First-principles data

DFT (r2SCAN) predicts that orthorhombic Ba3Pb5 (No. 63) has an E_f of -0.7 eV/atom.

DFT (r2SCAN) predicts that W (no spin) has a mean atomic volume of 16 Å^3/atom. In experiments on W (Im-3m), the volume is 15.85 Å³/atom (298 K, diffraction).